crystal, symmetry, system, method, remark, result, measured
B1 SrO, -, -, r²SCAN+D3(BJ), -, D_calc 5.042 g/cm3; ⟨dNN⟩ 2.575 Å; a 5.149 Å; mean distance between the strontium site and the 4 closest atoms 2.575 Å, "density = 5.009 g/cm³ (rock salt, polycrystal), a = 5.15 Å (rock salt)"
Y3ScBi4O12, Pm, -, LDA, doubtful: it includes the strain energy of another functional's geometry, formation enthalpy -2.43 eV/atom, -
PdF2-type NiF2, Pa-3, spins up-up-down-down, DD-RSH-CAM, -, calculated lowest direct band-gap energy E_dir 8.751 eV; maximum site-projected spin moment 1.863 μ_B, "NiF2 (P42/mnm): band gap = 9.0 eV; NiF2 (rutile, P42/mnm): ordered moment = 2 μB (for Ni)"
Hg2Zn2S3Se, "R3m, rhombohedral", -, Stillinger-Weber (force field), -, cell volume per atom 23.3 A^3/atom, -
MgAu2Ga, "Fm-3m, cubic", -, HSE06, -, compression modulus 95 GPa, -
Sc2Si3Ge, "Pm, monoclinic", -, HSE06, doubtful: it includes the strain energy of another functional's geometry, formation enthalpy -0.55 eV/atom, -
Ti3Ni3Ge2Si, "Imm2, orthorhombic", -, SevenNet-l3i5 (machine-learned potential), without LO-TO splitting, top zone-centre optical mode 338 cm^-1, -
Ti2Co5NiAl4, I4/mmm, "+1.5% uniaxial strain along [001], other dimensions held", OFR2, -, density of states within about 0.4 eV of the Fermi energy 0.709 states/eV per atom, -
C6H4F4Br2N2, "P-1, triclinic", -, r²SCAN+D3(BJ)-ATM, -, formation enthalpy -0.53 eV/atom, -
Mg3CdPbSeTe4, "Cm, monoclinic", -, DD-RSH-CAM, -, calculated lowest direct band-gap energy E_dir 2.716 eV, -
HfTiVTe6, "P3m1, trigonal", -, rev-vdW-DF2, -, net magnetic moment μ 0.13 μB per atom, -
SrSc2InGe, I4mm, -, BEEF-vdW, -, density of states within about 0.2 eV of the Fermi energy 1.141 states/eV per atom, -
9R-ZnS, "R3m, rhombohedral", -, LDA, -, cell volume per atom 18.7 A^3/atom, ZnS (P63mc): volume = 19.81 Å³/atom (diffraction)
ZrHfCu, P4/mmm, -, PET-OMat-S (machine-learned potential), -, compression modulus 108 GPa, -
CuAu-type InGaAs2, -, -, GW (G0W0@HSE06), -, calculated lowest direct band-gap energy E_dir 0.871 eV; optical transition energy (median) 4.584 eV, "Ga0.5In0.5As (alloy, F-43m): band gap = 0.81 eV"
In2CN2O2, P63/mmc, -, LDA, -, calculated band gap Eg 1.91 eV, -